DFT results

Formula  Space group  System  Functional  Remark  E_vac − E_VBM [eV]  experiment
GeMg2Se3  P-3m1, #164  (11-20) facet, 7.9 Å thin film  HSE  -  5.33  -
MgZn2O3  P3m1, #156  (11-20) facet, 6.5 Å thin film  PBE+D3(BJ)  -  5.71  -
c-Si  -  (111) facet, H-passivated thin film, t = 19.0 Å  GGA-PBE  -  4.73  -
BiSbTe3  R3m, #160  2D form, layer count 3  PBE0@PBE  doubtful  4.98  -
BiSbSe3  R3m  sheet, 2 layers  PBEsol+D3(BJ)  doubtful  5.42  -
ordered HgSe0.5Te0.5  P3m1, #156  (11-20) facet, 9.1 Å thin film  HSE  -  5.79  -
In2GaSbAs2  P3m1, #156  (11-20) facet, 4.4 Å thin film  HSE  -  5.42  -
InAl2P2As  P3m1, #156  (11-20) facet, 8.0 Å thin film  RPBE  -  5.38  -
Ga3AlIn2N6  P31m, #157  (10-10) facet, 9.9 Å thin film  optB88-vdW  -  5.55  -
Janus SnSSe  -  2D form, layer count 4  r2SCAN+rVV10  doubtful  6.66  -
ordered GeS0.5Se0.5  Pmc2_1, #26  2D form, layer count 3  LDA  doubtful  4.69  GeS0.5Se0.5 (alloy, Pnma): ionisation energy = 5.6 eV (XPS)
ordered ZnSe0.5S0.5  Pmn2_1, #31  (100) facet, 7.8 Å thin film  PBE+U  -  6.14  -
rutile GeO2  P42/mnm  (100) surface, 8.9 Å film  HSE06@PBE  -  9.82  -
ordered Mg0.5Cd0.5Cl2  C2/m, #12  2D form, 1 monolayer  LDA  -  8.21  -
MgPbCSe  R3m, #160  (11-20) facet, 5.9 Å thin film  vdW-DF-C09  doubtful: the cells may differ in a second way, such as a distortion that only some of them made, so their differences needn't come from the stated change  4.23  -
zinc blende GaP  -  (110) facet, 21.1 Å thin film  GGA-PBEsol  -  5.29  ionisation energy = 6.01 eV ((110) face)
hexagonal Na3Sb  P6_3/mmc, #194  (0001) facet, 19.1 Å thin film  r²SCAN  -  2.87  Na3Sb (P63/mmc): ionisation energy = 3.1 eV (film, effective photoemission threshold of photocathode)
Bi2InSbTe6  -  V(Te)^× defect (next to 2 Bi and 1 In) in a sheet, supercell size: 20 atoms  SCAN  doubtful  5.08  -
ZrOSe  P4/nmm, #129  (100) facet, 5.5 Å thin film  GGA-PBE  -  4.84  -
LiGaSSe  Pmn2_1, #31  (100) facet, 5.8 Å thin film  GGA-PBE  -  5.69  -
Al5GaN6  P31m  (10-10) surface, 14.1 Å film  PBEsol+D3  -  5.92  -
MgO  F-43m  (110) surface, 6.4 Å film  GGA-PBE  -  5.55  MgO (Fm-3m): ionisation energy = 9.1 eV (UPS)
Sc2S3  C2/m, #12  (010) facet, 5.5 Å thin film  r2SCAN+rVV10  -  5.53  -
beta-Ge3N4  P6_3/m, #176  (0001) facet, 6.2 Å thin film  HSE06@PBE  -  7.01  -
GaTe  -  Ga(Te)^× defect in a sheet, supercell size: 36 atoms  HSEsol  doubtful: the k-mesh, or the interpolation on it, may be too coarse  5.15  -
Ga3P2As  I-4m2  (100) surface, 3.9 Å film  HSE06@PBE  -  5.70  -
wurtzite InN  P63mc  (11-20) surface, 7.2 Å film  r²SCAN  -  5.45  -
PbZnPF  P4/nmm, #129  (100) facet, 7.9 Å thin film  GGA-PBE  -  4.71  -
Ti2N2ClBr  Pmm2, #25  2D form, layer count 2  LDA  doubtful  6.03  -
Hf3TiSe8  C2/m  sheet, 1 layer  PBE+D3(BJ)  doubtful: the cell's symmetry or starting geometry may have kept it from a lower structure  5.34  -
CuGaBr4  P2/m, #10  2D form, layer count 3  PBE+D3(BJ)  -  5.18  -
CdCl2  R-3m, #166  2D form, layer count 4  HSE06@PBE  -  8.91  -